First-principles data

[PBEsol] Si3C2Ge [#5], (100) face, t_film = 14.9 Å: ionization energy = 5.17 eV
[EAM (force field)] AgCu [#166]: Voigt–Reuss–Hill shear modulus = 34.32 GPa, Hill-averaged Young's modulus = 93.61 GPa, C11 = 175.0 GPa, C12 = 88.96 GPa, C13 = 80.75 GPa, C33 = 179.3 GPa
[RPBE] CoCu [#187], (11-20) face, t_film = 4.9 Å: total magnetic moment per atom = 0.87 Bohr magnetons per atom
[MACE-MPA-0 (machine-learned potential)] cubic RuSe2: formation energy = -0.43 eV/atom [measured: formation enthalpy = -160 kJ/mol, or -0.56 eV per atom (at 298 K, from decomposition pressures)]
[LDA] InP [#194], (10-10) face, t_film = 6.7 Å: work function Φ = 5.45 eV [measured: InP (zincblende, F-43m): work function = 4.65 eV (5e+15 carriers per cm³, 300 K, n-type, photoemission)]
[PBEsol] HfZrTaN3 [C2]: mean atomic volume = 11.2 A^3/atom
[PBE] In2GaAs3 [#119], tin on the indium site, doped with 25% tin: a = 4.306 Å, lattice constant c = 18.34 Å, average bond length at the dopant site (4 nearest neighbors) = 2.705 Å, relative variation of the volume per atom = 2.575 %
[MACE-MPA-0 (machine-learned potential)] β-CuAlO2, (100) face, t_film = 7.8 Å: surface formation energy = 0.81 J/m^2